Benchmark for Magnéli phase V8O15

Volume. Calculations give 9.752 Å³/atom with GGA-PBEsol, 10.59 Å³/atom with SevenNet-l3i5 (machine-learned potential), 9.93 Å³/atom with r²SCAN and 10.05 Å³/atom with r²SCAN+U. Measurements give 9.90 Å³/atom (diffraction).

Formation energy. Calculations give -2.656 eV/atom with r²SCAN and -2.483 eV/atom with r²SCAN+U. Measurements give -5490 kJ/mol, or -2.474 eV/atom (formation enthalpy, powder, 298.15 K, combustion calorimetry).